Calculated properties

Compound	Symmetry	System	Functional	Remark	Result	lab value
InAuS	Cmme, #67	-	SevenNet-0 (machine-learned potential)	-	energy of formation -0.1 eV/atom	-
Hg2SSe	P3m1, #156	-	r2SCAN	-	lowest optical phonon at the zone centre (negative if imaginary) 17.61 cm⁻¹	-
Cs2Ge2Cl3Br3	Cm, #8	-	LDA	doubtful: the gap is so narrow that the bands may be inverted	hole mass (harmonic mean over directions) 0.029 m_e	-
Cd3HgSe4	Cm, #8	-	PBEsol	-	mean distance from the Se site to its 4 nearest neighbours 2.639 Å	-
TiVSiGe	Pm, #6	(010) plane strained biaxially by +1.6%	PBEsol	-	volume 14 Å³/atom	-
Sr2ZrRuO6	P4/mmm, #123	-	PBEsol	not the ground state	spin polarisation near the Fermi level 11.09 %	-
Hf2ZrNbO8	Amm2	+1.5% uniaxial strain along [100]	PET-OMat-S (machine-learned potential)	-	energy relative to the unstrained cell 1.670 meV/atom; uniaxial stress, positive in tension 3.227 GPa	-
H2TaVS6	R3	-	PBE+D3(BJ)	-	density of states within about 0.2 eV of the Fermi level 0.313 states/eV per atom	-
NiCrO4	Pnma	-	SevenNet-0 (machine-learned potential)	-	shear modulus (Hill average) 18.33 GPa; Young's modulus (Hill average) 41.67 GPa; Poisson's ratio (Hill average) 0.137; longitudinal speed of sound in a polycrystal 3.387 km/s; transverse speed of sound in a polycrystal 2.197 km/s; elastic Debye temperature 307.2 K	-
Zr2TiSnS8	C2/c	-	PET-OMat-S+D3(BJ) (machine-learned potential)	-	volume 22 Å³/atom	-
CdS	P6_3mc, #186	-	PBE	without LO-TO splitting	top optical phonon 281 cm-1	CdS (F-43m): highest zone-centre phonon 246 cm⁻¹ (film, 4.1 nm, 100 K, in situ resonant Raman)
GaIn2BN4	Cm, #8	-	PBE	-	hole mass (harmonic mean over directions) 0.179 m_e	-
D022-TiGa3	-	-3% uniaxial deformation along [110], cell otherwise fixed	PBE	-	density of states within about 0.2 eV of the Fermi level 0.346 states/eV per atom; mean Fermi velocity 5.743 10⁵ m/s; energy relative to the unstrained cell 12.87 meV/atom; uniaxial stress, positive in tension -8.589 GPa	-
NiAs-type SnCu	P6_3/mmc, #194	-4.5% uniaxial deformation along [0001], cell otherwise fixed	PBEsol	-	lowest optical phonon at the zone centre (negative if imaginary) 125.5 cm⁻¹	-
Ti3GeO8	Cmmm, #65	biaxially strained by +2.4% in the (010) plane, cell otherwise fixed	PBE	-	mean distance to the nearest neighbour 1.966 Å; shortest distance from Ge to its first shell of neighbours 1.931 Å; longest distance from Ge to its first shell of neighbours 2.028 Å	-
LiGa	Fd-3m, #227	-	LDA	-	volume 14 Å³/atom	volume 14.67 Å³/atom (diffraction)